[r2SCAN] CaGaGe (P6_3/mmc, #194): volume = 22.1 Å³ per atom [measured: volume = 22.31 Å³/atom (diffraction)]